DFT results

Crystal & Symmetry & Case & Method & Result & measured \\
\hline
trigonal Ba$_2$PbTe$_3$ & P$\bar{3}$m1, #164 & -1% biaxial strain in the (0001) plane & DFT-HSE06 & computed smallest valence-to-conduction band gap at the same k-point 2.378 eV; hole effective mass (harmonic mean over directions) 0.556 m_0; strain energy per atom 1.404 meV per atom; average in-plane stress (tensile positive) -0.489 GPa & - \\
hexagonal ScB$_2$N$_3$ & P6$_3$/m, #176 & on the lattice of AlB2N3 & evGW0@r²SCAN & computed smallest valence-to-conduction band gap at the same k-point 3.363 eV & - \\
Ge2Si3 & Imma & - & DFT-HSE06 & computed smallest valence-to-conduction band gap at the same k-point 0.994 eV & - \\
stannite-type silver zinc tin sulfide & - & - & MS-PBEl & computed smallest valence-to-conduction band gap at the same k-point 0.564 eV & - \\
trigonal WTi$_2$S$_2$Se$_4$ & P3m1, #156 & on the lattice of WMo2S2Se4 & HSEsol & computed smallest valence-to-conduction band gap at the same k-point 0.735 eV & - \\
monoclinic C$_8$H$_{10}$P$_2$ & P2$_1$/c, #14 & at 4 GPa & M06-SX & computed smallest valence-to-conduction band gap at the same k-point 4.346 eV & - \\
KRb5Ag2Br4 & C2/m & -2.25% uniaxial strain along [100], other dimensions held & RS-DDH & computed smallest valence-to-conduction band gap at the same k-point 3.292 eV & - \\
triclinic C$_9$H$_5$N & P$\bar{1}$, #2 & -1.5% biaxial strain in the (010) plane & HSE06+D3(BJ) & computed smallest valence-to-conduction band gap at the same k-point 3.916 eV & - \\
rutile-type silica & - & - & optB86b-vdW & computed smallest valence-to-conduction band gap at the same k-point 5.654 eV & optical gap 8.75 eV (single crystal, 290 K, optical absorption threshold) \\
α-UCdO$_4$ & - & - & DFT-r2SCAN & computed smallest valence-to-conduction band gap at the same k-point 2.505 eV & - \\
hexagonal calcium selenide & P6$_3$/mmc, #194 & - & evGW0@r²SCAN & computed smallest valence-to-conduction band gap at the same k-point 3.541 eV & CaSe (NaCl type, Fm-3m): smallest direct gap 4.9 eV (single crystal, 2 K, direct gap at X point) \\
tetragonal In$_4$BP$_5$ & I$\bar{4}$m2, #119 & - & DFT-HSE06 & computed smallest valence-to-conduction band gap at the same k-point 0.962 eV & - \\
orthorhombic ordered GaP$_{0.2}$As$_{0.6}$Sb$_{0.2}$ & Imm2, #44 & - & DFT-r2SCAN & computed smallest valence-to-conduction band gap at the same k-point 0.731 eV & - \\
tetragonal In$_2$SnF$_4$ & I4/mmm, #139 & - & DFT-HSE06 & computed smallest valence-to-conduction band gap at the same k-point 2.736 eV; median of the optical transition energies 4.594 eV & - \\
monoclinic ordered Cd$_{0.125}$Hg$_{0.375}$Mg$_{0.5}$S$_{0.25}$Se$_{0.75}$ & Cm, #8 & +1% uniaxial strain along [010] & GW (G0W0 from r²SCAN) & computed smallest valence-to-conduction band gap at the same k-point 1.069 eV & - \\
monoclinic RbZn$_2$Br$_5$ & C2, #5 & on the lattice of RbZn2I5 & DFT (LDA) & computed smallest valence-to-conduction band gap at the same k-point 3.172 eV & - \\
monoclinic Cd$_6$S$_4$SeTe & Cm, #8 & - & r²SCAN50 & computed smallest valence-to-conduction band gap at the same k-point 3.487 eV & - \\
sanmartinite (zinc tungstate) & - & - & HSEsol & computed smallest valence-to-conduction band gap at the same k-point 4.409 eV & - \\
orthorhombic K$_3$TaSe$_3$Te & Cmc2$_1$, #36 & - & WC & computed smallest valence-to-conduction band gap at the same k-point 1.773 eV & - \\
tetragonal ordered Sn$_{0.25}$Ge$_{0.5}$Si$_{0.25}$Se$_2$ & P$\bar{4}$, #81 & - & WC & computed smallest valence-to-conduction band gap at the same k-point 1.744 eV & - \\
orthorhombic carbon dioxide & Pbcn, #60 & -0.75% biaxial strain in the (100) plane & r²SCAN0 & computed smallest valence-to-conduction band gap at the same k-point 9.484 eV & - \\
C28H24N2O4S4 & P-1 & at 3 GPa & revPBE0 & computed smallest valence-to-conduction band gap at the same k-point 2.426 eV & - \\
C7H10NO5P & P-1 & at 2 GPa & M06-SX & computed smallest valence-to-conduction band gap at the same k-point 4.894 eV; hole effective mass (harmonic mean over directions) 1.744 m_0 & - \\
orthorhombic fluorine & Cmce, #64 & - & QSGW & computed smallest valence-to-conduction band gap at the same k-point 12.28 eV & - \\